Calculated properties

[DFT (r2SCAN)] strontium hexaboride (Pm-3m), -2.4% [110] uniaxial strain: computed band gap = 0.00 eV [measured: unstrained SrB6 (cubic hexaboride, Pm-3m): band gap 1.15 eV (single crystal, ARPES)]